DFT results

MACE-MPA-0 (machine-learned potential) gives tetragonal tungsten disilicide a volume per atom of 13.5 Å³/atom. As measured, it has a volume of 13.48 Å³/atom (diffraction).
r2SCAN+rVV10 predicts that a 2D sheet of Mo1 S2 Se6 W3 (-1% biaxial strain in its plane) (remark: doubtful) has an ionization potential of 5.65 eV.
DFT (LDA) gives monoclinic Mo1 Se2 Te2 W1 (space group #8) an effective mass of electrons of 0.52 m₀.
DFT (r2SCAN) gives orthorhombic Hf1 Mo1 S4 (space group #65) a computed bandgap energy of 0.00 eV.
rigid-ion Morse (force field) predicts that lime (calcium oxide) (at 9 GPa) has a volume per atom of 12.8 Å³/atom. As measured, CaO (Fm-3m) at ambient pressure has a volume of 13.92 Å³/atom (298 K, diffraction).
PBE0 gives anatase-type ZrO2 (space group I41/amd) a computed bandgap energy of 6.37 eV. Experimentally, ZrO2 (phase not stated) has a band gap of 5.8 eV.
DFT-PBEsol predicts that monoclinic Hf1 Si8 Ta1 Ti1 V1 (space group #8) has a shortest Si–X distance (X in the first shell) of 2.347 Å and a maximum first-shell Si–neighbour separation r_max of 2.850 Å.
DFT-PBE gives rhombohedral Cd1 Mn1 O2 (space group #166) (+1.5% biaxial strain in the (0001) plane) (remark: not the ground state; doubtful) an electronic DOS in a window of about ±0.2 eV centered on the Fermi energy of 0.147 states/eV per atom and a spin polarization near the Fermi level of 84.65 %.
DFT-PBEsol gives Zn2SeTe (space group P3m1) a c13 of 32.41 GPa, a c33 of 110.7 GPa and a c44 of 20.87 GPa.
MACE-MPA-0 (machine-learned potential) gives tetragonal Ga1 N4 Sc2 Y1 (space group #123) a ΔE_f of -1.32 eV atom⁻¹.
DFT-PBEsol predicts that rhombohedral Hg1 S1 Se1 Zn1 (space group #160) has a c44 of 18.74 GPa, a Hill-averaged Poisson ratio of 0.349, an aggregate compressional wave velocity V_P of 3.628 km/s, a transverse wave speed c_T in a polycrystalline solid of 1.748 km/s and an elastic Debye temperature θ_D of 203.4 K.
GLLB-SC predicts that rutile germanium dioxide (space group #136) has a computed bandgap energy of 3.44 eV. In experiments on it, the band gap is 4.6 eV (rutile, single crystal, spectroscopic ellipsometry).
DFT-PBE gives rhombohedral Al7 As5 P2 (space group #160) (+1% biaxial strain in the (0001) plane) a volume per atom of 23.1 Å³/atom.
DFT-PBEsol predicts that ScYLu2O6 (space group R32) has a ΔE_f of -3.53 eV atom⁻¹.
PBE+U gives hexagonal Cu1 Mn3 O8 Sc1 (space group #186) a cell parameter a of 5.888 Å and a lattice parameter c of 9.518 Å.
MACE-MPA-0 (machine-learned potential) predicts that AlRh2 (space group I4/mmm) has a volume per atom of 13.9 Å³/atom.